Calculated properties

We ran r²SCAN on Ag2SiSe3 [Imm2] and found that its formation energy from the elements is -0.29 eV per atom. When Ba3Ga3Sn2SbO14 [P321] is calculated with r²SCAN, the formation energy from the elements is -2.23 eV per atom. When LiZnCl3 [R-3] is calculated with HSE, the formation energy from the elements is -1.51 eV per atom. We ran r2SCAN+rVV10 on rocksalt SnSe and found that its formation energy from the elements is -0.44 eV per atom. Experiment gives SnSe (Pnma) a formation enthalpy of -91 kJ/mol. We ran r2SCAN+rVV10 on CsCu7 [P-3m1] and found that its formation energy from the elements is 0.04 eV per atom. When SmTiO2N [Pmc21] is calculated with r2SCANh, the formation energy from the elements is -3.02 eV per atom. We ran r²SCAN on Hf8HgZn2C6Bi [P21/m] and found that its formation energy from the elements is -0.81 eV per atom. When TlInW2O8 [P-3m1] is calculated with r2SCAN+rVV10, the formation energy from the elements is -2.05 eV per atom. We ran r²SCAN on Ti13O15 [Pm-3n] and found that its formation energy from the elements is -2.85 eV per atom. When Cu2MoO4 [I41/amd] is calculated with r2SCANh, the formation energy from the elements is -1.35 eV per atom. When CoRuSi2 [P21] is calculated with r²SCAN, the formation energy from the elements is -0.56 eV per atom. We ran r2SCAN+rVV10 on Sr6MgTh6F30 [R-3] and found that its formation energy from the elements is -4.08 eV per atom. We ran r²SCAN on Ba2Mg2As2Se [R-3m] and found that its formation energy from the elements is -1.50 eV per atom. We ran HSE on NiTeO3 [Pnma] and found that its formation energy from the elements is -1.14 eV per atom. We ran r²SCAN on GeAs [I4mm] and found that its formation energy from the elements is 0.09 eV per atom. When Na2Nb4Mo2O17 [P321] is calculated with HSE, the formation energy from the elements is -2.43 eV per atom. When VSbO5 [P212121] is calculated with r2SCAN+U+rVV10, the formation energy from the elements is -1.90 eV per atom. We ran r²SCAN on Yb6Cu22Zn [R3m] and found that its formation energy from the elements is -0.16 eV per atom. When CaPd6Ag [P63/mmc] is calculated with r²SCAN, the formation energy from the elements is -0.27 eV per atom. When GaVSi7O18 [P1] is calculated with r2SCAN+rVV10, the formation energy from the elements is -2.88 eV per atom. When tetragonal perovskite KNbO3 is calculated with r2SCAN+rVV10, the formation energy from the elements is -2.83 eV per atom. In experiments on KNbO3 (orthorhombic perovskite, Amm2), the formation enthalpy is -1336 kJ/mol (powder, 298 K, oxide melt solution calorimetry with thermochemical cycle). We ran r2SCANh on RbK2NaIn4O8 [R-3m] and found that its formation energy from the elements is -1.80 eV per atom. When ZnGe3O7 [P-1] is calculated with r²SCAN, the formation energy from the elements is -1.72 eV per atom. We ran r²SCAN on Nb3V7O20 [P1] and found that its formation energy from the elements is -2.74 eV per atom.